Calculations on SrZnO2 (R-3m) with mBJ yield a calculated energy gap of 4.24 eV. Measurements on SrZnO2 (Pnma) find a band gap of 3.95 eV (nanostructure, optical absorption edge).
Calculations on AgInSTe (Cc) with GGA-PBEsol yield a calculated energy gap of 0.16 eV.
Calculations on AlPOTe<sub>3</sub> (P1) with PBEsol+D3(BJ) yield a calculated energy gap of 0.69 eV.
Calculations on InAu<sub>2</sub>Sb (Pm) with HSE yield a calculated energy gap of 0.00 eV.
Calculations on ordered Cs<sub>0.5</sub>Li<sub>0.5</sub>I (P4/nmm) (+3% strain along [001], no Poisson relaxation) with evGW0@r²SCAN yield a calculated energy gap of 5.77 eV.
With SCAN, we obtain for Na<sub>2</sub>CdGeS<sub>4</sub> (I-4) a calculated energy gap of 2.81 eV.
Calculations on B1 CdS with GGA-PBEsol (remark: doubtful: the gap is so narrow that the bands may be crossed or inverted) yield a calculated energy gap of 0.09 eV. Experimentally, CdS (wurtzite, P63mc) has a band gap of 2.42 eV (at Γ).
With HSE, we obtain for Mg2HgZnS4 (R3m) a calculated energy gap of 2.12 eV.
Calculations on K<sub>2</sub>HfCl<sub>2</sub>Br<sub>4</sub> (C2/m) with HSE yield a calculated energy gap of 4.42 eV.
Calculations on ordered CdSnAsP<sub>0.5</sub>Sb<sub>0.5</sub> (C2) with HSE yield a calculated energy gap of 0.35 eV.
With r²SCAN+D3(BJ), we obtain for CdTiTeO<sub>6</sub> (P312) a calculated energy gap of 2.64 eV.
With HSE, we obtain for K2ThCu2S4 (C2/m) a calculated energy gap of 1.96 eV. In experiments on it, the optical gap is 2.17 eV (at an unstated temperature, by optical spectroscopy).
With GGA-PBEsol, we obtain for TiN (P6<sub>3</sub>/mmc) (atoms initially in the NiAs-type arrangement) a calculated energy gap of 0.00 eV. As measured, TiN (rock-salt (B1), Fm-3m) has a band gap of 0 eV (a metal, no gap).
With HSE, we obtain for W<sub>2</sub>RuAl (Cmmm) a calculated energy gap of 0.00 eV.
With HSE, we obtain for CoMn2Ni (P4/mmm) (on the lattice of CoPt2Ni) a calculated energy gap of 0.00 eV.
Calculations on CaLaAuNi (Amm2) with HSE yield a calculated energy gap of 0.00 eV.
Calculations on MgScTiCSn (Pmmm) (+0.75% strain applied along the [010] axis) with HSE03 yield a calculated energy gap of 0.00 eV.
Calculations on ordered Ga<sub>0.25</sub>Al<sub>0.75</sub>N (P-43m) ((111) biaxial strain, ε = +0.75%) with r²SCAN-L yield a calculated energy gap of 3.63 eV. When Ga0.25Al0.75N (alloy, wurtzite, P63mc) is measured, the band gap is 5.25 eV (film, 300 K, deep-UV photoluminescence).
Calculations on ordered K<sub>2</sub>Se<sub>0.5</sub>Te<sub>0.5</sub> (R-3m) with HSE yield a calculated energy gap of 2.78 eV.
With HSE12s, we obtain for ZrTi<sub>2</sub>S<sub>2</sub>Se<sub>4</sub> (P3m1) (fixed ZrSn<sub>2</sub>S<sub>2</sub>Se<sub>4</sub> cell) a calculated energy gap of 0.96 eV.
Calculations on NbWAsP (Imm2) with DFT-LDA yield a calculated energy gap of 0.00 eV.
With HSE, we obtain for AlB<sub>4</sub>N<sub>5</sub> (I-4) (under 6 GPa) a calculated energy gap of 5.40 eV.
With MS1, we obtain for TiTa (P2<sub>1</sub>/m) a calculated energy gap of 0.00 eV.
Calculations on ordered Ga<sub>0.4</sub>Al<sub>0.6</sub>P (I-4m2) with GGA-PBEsol yield a calculated energy gap of 1.46 eV.
With r²SCAN, we obtain for B19 TiPt (Pmma) (+1.5% uniaxial strain along [001]) a calculated energy gap of 0.00 eV.
Calculations on LaScIn4 (P6/mmm) with DFT-LDA yield a calculated energy gap of 0.00 eV.
Calculations on ZnSnSe (P3m1) (fixed HgSnSe cell) with HISS yield a calculated energy gap of 0.00 eV.
Calculations on SrPtGe<sub>2</sub>Si (I4mm) with DFT-LDA yield a calculated energy gap of 0.00 eV.
With rMS-RPBEl, we obtain for Cs<sub>2</sub>N<sub>3</sub>I (P4/mbm) a calculated energy gap of 4.40 eV.
Calculations on ordered In<sub>0.6</sub>Ga<sub>0.2</sub>Al<sub>0.2</sub>As (Imm2) (fixed In<sub>3</sub>GaAlP<sub>5</sub> cell) with HSE yield a calculated energy gap of 1.55 eV.
With DFT-LDA, we obtain for ScMnPt2 (I4/mmm) (on the lattice of TiMnPt2) a calculated energy gap of 0.00 eV.
With HSE, we obtain for Si (Pbam) a calculated energy gap of 1.53 eV. In the lab, Si (diamond structure, Fd-3m) shows a band gap of 1.12 eV.